compound; space group; functional; formation energy [eV per atom]; experimental value
rhombohedral ULi6S6; R-3m, No. 166; DFT-r2SCAN; -1.45; -
tetragonal IrLaCa2Ba; P4/mmm, No. 123; DFT-r2SCAN; -0.32; -
Ba5PdN; C2/c; DFT-r2SCAN; -0.39; -
tetragonal PtNi3La2P4; P-4m2, No. 115; DFT-r2SCAN; -1.07; -
monoclinic InZn2RbBr6; C2/c, No. 15; r²SCAN+rVV10; -1.14; -
monoclinic PdF2; P21/c, No. 14; r²SCAN+rVV10; -1.35; PdF2 (P42/mnm): formation enthalpy -1.71 eV per atom (at 298 K, by solution calorimetry)
V3Sb(PO4)4; Pm; r²SCAN+U; -2.38; -
monoclinic Fe2YBr8; Cm, No. 8; r²SCAN+U+rVV10; -1.15; -
Eu2Mo3O12; C2/c; DFT-r2SCAN; -2.52; -
La4ON3; Pm-3m; DFT-r2SCAN; -1.96; -
Sr3V(BO3)3; R-3; r²SCAN+U; -3.03; -
monoclinic AgTlKBr5; C2/c, No. 15; r²SCAN+rVV10; -0.87; -